Simulation summary

Compound; Space group; Functional; Theoretical largest E_g near the Fermi energy [eV]; Theoretical energy gap between occupied and unoccupied states [eV]; expt.
ordered In0.5Al0.5P; Aem2, #39; MGGAC; 2.220; 2.220; In0.5Al0.5P (zincblende random alloy, F-43m): smallest direct gap = 2.6 eV (film, low-temperature optical absorption)